Within DFT-r2SCAN, CdGa₄As₄S(112̄0) in R3m (4.0 Å film) is found to have an ionization energy of 5.58 eV.
Within PET-OMat-S (machine-learned potential), the (10-11) surface of PtCu4 in R-3m (6.7 Å film) is found to have a γ_surf of 1.66 J m-2.
Within DFT-PBE, MnP-type NiSi in Pnma is found to have a volume per atom of 12.3 A^3/atom. Experimentally, NiSi (Pnma) has a volume of 12.15 Å³/atom (diffraction).
rutile hafnium dioxide(110) in P4₂/mnm (10.4 Å film) was studied in DFT-r2SCAN, where its ionization energy equals 7.20 eV.
KCaCO₃F(112̄0) in P6̄m2 (12.9 Å film) was studied in DFT (LDA), where its ionization energy equals 5.83 eV.
PtNiGe₂ in Pmc2₁ was studied in DFT-PBEsol, where its heat of formation equals -0.44 eV atom⁻¹.
Within r2SCAN+D3(BJ), a two-dimensional (2D) nanosheet of InBiPCl in R3m (1 layer) (remark: doubtful: it includes the strain energy of another functional's geometry) is found to have a heat of formation of -0.33 eV atom⁻¹.
Within EAM (force field), CoCu in P6̄m2 is found to have an elastic stiffness c44 of 49.48 GPa.
Within DFT-PBEsol, La₃AgGeS₇ in P6₃ is found to have a volume per atom of 22.3 A^3/atom.
Within DFT-PBEsol, neutral Ti on the Zr site in HfZrTiN₃ in Imm2 (30-atom cell, from the pure elements) is found to have an energy of formation of 0.11 eV.
A two-dimensional (2D) nanosheet of SnGeSeTe in Pmc2₁ (3 layers) was studied in DFT-PBEsol (remark: doubtful), where its CBM depth below vacuum equals 3.74 eV.
Substitutional B on the C site in Zr₂InC MAX phase (1 in 8) was studied in DFT-PBE (remark: doubtful: it includes the strain energy of another functional's geometry), where its substitution energy equals 1.12 eV.